First-principles data

compound & space group & system & functional & remark & result & experimental value \\
\hline
Ba2GaBiO & P2_1/m, monoclinic & - & r2SCAN+rVV10 & - & electron effective mass 0.20 electron masses & - \\
Hf2In & I4/mmm, tetragonal & - & r²SCAN & - & density 11.9 g/cm³ & - \\
Zr2CoAl3 & P6_3/mmc, hexagonal & - & r²SCAN & - & log moment slope with log volume 1.13; hydrostatic bulk modulus 127 GPa & - \\
MgRh4Ir & C2/m, monoclinic & - & r²SCAN & - & unscreened plasma energy of free electrons 5.03 eV; least unscreened plasma energy over polarisations 3.84 eV; plasmonic quality −ε1/ε2 at 633 nm 0.83; sunlight absorbed by an opaque piece 22 %; daylight through a 10 nm film 14 %; width of hyperbolic range 0.00 eV & - \\
Na2AgCuF8 & P-1, triclinic & - & r²SCAN & - & distance to the next valence band 0.17 eV & - \\
CaPdSi & P2_1/c, monoclinic & - & r²SCAN & - & states at the Fermi level per eV per atom of its element (Ca 3d) 0.26; states at the Fermi level per eV per atom of its element (Pd 4d) 0.21; states at the Fermi level per eV per atom of its element (Si 3p) 0.45 & - \\
Sm3Ti3O8Se2 & P21/m & - & r2SCAN+U & 4f levels left out & calculated band gap 0.89 eV & - \\
Sr2SiO3Cl2 & I4/m & - & r²SCAN & - & bulk modulus 63 GPa & - \\
rhombohedral P & - & - & r2SCAN+rVV10 & - & unscreened plasma energy of free electrons 3.48 eV; least unscreened plasma energy over polarisations 2.87 eV; sunlight absorbed by an opaque piece 38 %; daylight through a 10 nm film 12 %; width of hyperbolic range 0.00 eV; mean interband ε2 from 800 to 2500 nm 42 & - \\
AgZnGa & I4mm, tetragonal & - & r²SCAN & - & permittivity at 633 nm (ε1) -18; permittivity at 633 nm (ε2) 22 & - \\
MgScVO4 & C2/m, monoclinic & - & r2SCAN+U & - & Neel temperature 29 K; mean field temperature 59 K; Curie Weiss temperature 39 K; magnon bandwidth 28 meV; fastest magnon speed 2.8 km/s; slowest magnon speed 1.0 km/s & - \\
B2 LuIr & Pm-3m & - & r²SCAN & - & wavelength (dip in reflectance) 430 nm; reflectance (dip in reflectance) 21 % & - \\
CoGa2TeO6 & C2/c, monoclinic & - & r2SCAN+U & - & Curie Weiss temperature -2.3 K & - \\
BiZnF5 & P2_1/c, monoclinic & - & r²SCAN & - & volume 14.2 Å³ per atom & - \\
Mg3ZnV8O16 & C2, monoclinic & - & r2SCAN+U & - & electrons per atom (filled shells, Zn 3d) 9.9; band centre from the valence band top (filled shells, Zn 3d) -5.99 eV; electrons per atom (filled shells, V 3d) 3.1; band centre from the valence band top (filled shells, V 3d) -2.36 eV; electrons per atom (filled shells, O 2p) 5.1; band centre from the valence band top (filled shells, O 2p) -4.41 eV & - \\
Ti12InGa3 & Pmmm, orthorhombic & - & r²SCAN & - & formation energy -0.29 eV per atom & - \\
Y2AuAl3 & Cm, monoclinic & - & r²SCAN & - & plasma frequency 3.28 eV; rms Fermi velocity 4.33 ×10⁵ m/s; resistivity times mean free path 21.7 ×10⁻¹⁶ Ω m²; lowest plasma frequency 2.90 eV; highest plasma frequency 3.66 eV; resistivity times mean free path along best axis 17.0 ×10⁻¹⁶ Ω m² & - \\
Mg2Pd2Si3 & C2/m, monoclinic & - & r²SCAN & - & field gradient Vzz (Mg) -0.78 ×10²¹ V/m²; field gradient's asymmetry (Mg) 0.76; quadrupole coupling size (Mg) 3.75 MHz; highest NQR line (Mg) 1.03 MHz; field gradient Vzz (Pd) 2.64 ×10²¹ V/m²; field gradient's asymmetry (Pd) 0.29 & - \\
NaBa4B10O18ClF2 & P2_1/c, monoclinic & - & r²SCAN & - & volume 12.3 Å³ per atom & volume 12.23 Å³/atom (296 K, diffraction) \\
LaYPTe & R3m, rhombohedral & - & r2SCAN+rVV10 & - & states at the Fermi level per eV per atom of its element (La 5d) 0.89; states at the Fermi level per eV per atom of its element (La 4f) 0.092; states at the Fermi level per eV per atom of its element (Y 4d) 0.99; states at the Fermi level per eV per atom of its element (P 3p) 0.061; states at the Fermi level per eV per atom of its element (Te 5s) 0.004; states at the Fermi level per eV per atom of its element (Te 5p) 0.058 & - \\
MgIrB & P6_222, hexagonal & 193Ir Mössbauer spectroscopy & r²SCAN & - & isomer shift against Ir metal (Ir) 0.23 mm/s & - \\
ScMg2Zn3 & P4/mmm, tetragonal & - & r²SCAN & - & permittivity at 633 nm (ε1) -9.2; permittivity at 633 nm (ε2) 18 & - \\
RbPaV2O7 & P4/mmm & - & r²SCAN & - & electron density of states mass 8.3 m_e; effective density of conduction states at 300 K 6e+20 per cm³; distance to the next conduction band of its spin 0.00 eV; hole mass 7.9 m_e; hole density of states mass 18 m_e; effective density of valence states at 300 K 1.9e+21 per cm³ & - \\
NaAcH2F6 & C2/c & - & r²SCAN & - & electrons per atom (filled shells, Ac 6d) 0.8; band centre from the valence band top (filled shells, Ac 6d) -1.89 eV; electrons per atom (filled shells, Ac 5f) 0.4; band centre from the valence band top (filled shells, Ac 5f) -1.42 eV; electrons per atom (filled shells, H 1s) 0.3; band centre from the valence band top (filled shells, H 1s) -5.55 eV & - \\